crystal  space group  lab value  method  volume per atom [Å³/atom]
K2Au3  Immm, #71  volume = 27.04 Å³/atom (diffraction)  r²SCAN  27.0